Simulation summary

In experiments on InSb2S4Cl (C2/m), the band gap is 1.8 eV (UV-vis diffuse reflectance). When InSb2S4Cl [C2/m] (using the r2SCAN-rVV10 relaxed structure) is calculated with B3LYP, the calculated band gap is 2.59 eV.
In the lab, SrMgSnSe4 (orthorhombic) shows a band gap of 1.8 eV. When SrMgSnSe4 [Fdd2] (using the r2SCAN-rVV10 relaxed structure) is calculated with HSE06 hybrid DFT, the calculated band gap is 2.85 eV.
In experiments on Sb2Te3 (R-3m), the band gap is 0.3 eV (tetradymite, 298 K). When rhombohedral Sb2Te3 [R-3m] (on the r2SCAN+rVV10 structure) is calculated with DD-RSH-CAM (remark: without spin–orbit coupling, which may invert its bands), the calculated band gap is 0.30 eV.
As measured, NaAsS2 (P21/c) has a band gap of 2.23 eV. When NaAsS2 [P21/c] (on the r2SCAN structure) is calculated with G0W0 from r²SCAN, plus r²SCAN's shift by spin-orbit coupling, the calculated band gap is 2.52 eV.
In experiments on As2O3 (P21/c), the band gap is 4.0 eV (monoclinic). When claudetite (As2O3) [P21/c] (on the r2SCAN+rVV10 structure) is calculated with G0W0 from r²SCAN, the calculated band gap is 6.01 eV.
We ran HSE06 hybrid DFT on B1 lithium hydride and found that its calculated band gap is 3.96 eV.
In the lab, LiNb3O8 (P21/c) shows a band gap of 3.71 eV (powder, diffuse reflectance). We ran HSE06 hybrid DFT on LiNb3O8 [P21/c] and found that its calculated band gap is 4.73 eV.
When Fe2GeO4 (Fd-3m) is measured, the optical gap is 2.3 eV (spinel, single crystal, approximate, optical absorption edge). We ran HSEsol on spinel iron(II) orthogermanate and found that its calculated band gap is 2.05 eV.
In the lab, InP (F-43m) shows a band gap of 1.35 eV (300 K). We ran DFT (PBEsol) on indium monophosphide and found that its calculated band gap is 0.57 eV.
We ran HSEsol on trigonal caesium nitrate and found that its calculated band gap is 5.57 eV.
In the lab, Cs2ZnGe3S8 (phase not stated) shows a band gap of 3.32 eV. When Cs2ZnGe3S8 [P21/c] is calculated with B3LYP (remark: it relaxed far from the starting structure), the calculated band gap is 3.66 eV.
We ran HSE06+D3 on Na3Li(SO4)2·6H2O [R3c] and found that its calculated band gap is 7.26 eV.
As measured, GdPdBi (F-43m) has a band gap of 0.08 eV (polycrystal, Arrhenius slope of high-temperature resistivity). When GdPdBi [F-43m] is calculated with revPBE+D3, the calculated band gap is 0.19 eV.
When chalcocyanite (cupric sulfate) is calculated with DFT-LDA, the calculated band gap is 0.22 eV.
In experiments on Cs2Hg6S7 (P42nm), the band gap is 1.63 eV (tetragonal). We ran PBE0 on Cs2Hg6S7 [P42nm] and found that its calculated band gap is 2.05 eV.
Experimentally, Y3Al5O12 (Ia-3d) has an optical gap of 6.4 eV (garnet, single crystal). When YAG (Y3Al5O12) [Ia-3d] (on the r2SCAN structure) is calculated with LC-ωPBE, the calculated band gap is 11.89 eV.
Experimentally, ZnSiP2 (I-42d) has a band gap of 2.07 eV (experimental pseudodirect gap quoted from Landolt-Börnstein). We ran r²SCAN+rVV10 on chalcopyrite zinc silicon diphosphide and found that its calculated band gap is 1.49 eV.
Experiment gives AgBiP2S6 (P-1) a band gap of 1.7 eV (powder, 295 K, diffuse reflectance). When AgBiP2S6 [P-1] is calculated with PBE0 (remark: it relaxed far from the starting structure), the calculated band gap is 2.81 eV.
When bismuth tetrathiophosphate [Ibca] (using the r2SCAN-rVV10 relaxed structure) is calculated with HSE06 hybrid DFT, the calculated band gap is 2.29 eV.
When K2Hg3Sn2S8 (Aea2) is measured, the band gap is 2.39 eV (α, orthorhombic). When K2Hg3Sn2S8 [Aea2] is calculated with B3LYP, the calculated band gap is 2.70 eV.
Measurements on DyVO4 (I41/amd) find a band gap of 3.72 eV (powder, diffuse reflectance). We ran PBE0 on zircon dysprosium orthovanadate (remark: 4f levels left out) and found that its calculated band gap is 5.36 eV.
In the lab, SmS (Fm-3m) shows a band gap of 0.2 eV (4f-5d transition, approximate). When rocksalt samarium(II) sulfide [Fm-3m] (4f electrons treated as valence) is calculated with revPBE, the calculated band gap is 0.00 eV.
When Cs2AgBiCl6 (Fm-3m) is measured, the optical gap is 2.61 eV (UV-vis absorption). We ran HSE06 hybrid DFT on caesium silver bismuth chloride double perovskite [Fm-3m] (using the r2SCAN-rVV10 relaxed structure) and found that its calculated band gap is 2.77 eV.
Experiment gives CdSb (Pbca) a band gap of 0.45 eV (298 K). We ran r²SCANh on cadmium monoantimonide [Pbca] (using the r2SCAN-rVV10 relaxed structure) and found that its calculated band gap is 0.70 eV.
Measurements on AgTe (Pnma) find a band gap of 0.73 eV (orthorhombic). When AgTe [Pnma] is calculated with r²SCAN-L, the calculated band gap is 0.51 eV.
We ran HSE06 hybrid DFT on Cs2Hg3I8 [Cm] (on the r2SCAN+rVV10 structure) and found that its calculated band gap is 2.59 eV.
Measurements on KBr (Fm-3m) find a band gap of 7.4 eV (rock salt, mostly low-temperature values). When rocksalt potassium bromide is calculated with HSEsol, the calculated band gap is 5.52 eV.
Experiment gives PdSe2 (Pbca) a band gap of 0.5 eV (layered pentagonal, optical transmission and reflection). When orthorhombic palladium diselenide is calculated with optB86b-vdW, the calculated band gap is 0.00 eV.
When Cs2AgVS4 [Fddd] (using the r2SCAN-rVV10 relaxed structure) is calculated with evGW0, the calculated band gap is 3.34 eV.
Experiment gives Cs2Cd3Te4 (Ibam) a band gap of 2.45 eV (single crystal, direct, undoped). We ran optB88-vdW on Cs2Cd3Te4 [Ibam] and found that its calculated band gap is 1.51 eV.
Experiment gives Ni3TeO6 (R3) an optical gap of 2.6 eV (roughly, the onset of strong interband transitions, at 4.2 and 300 K, from optical transmittance, on a single crystal). When Ni3TeO6 [R3] (on the r2SCAN+U structure) is calculated with LC-ωPBE, the calculated band gap is 8.78 eV.
Measurements on NbO2 (I41/a) find a band gap of 0.88 eV. We ran HSE06 hybrid DFT on alpha-NbO2 [I41/a] and found that its calculated band gap is 1.46 eV.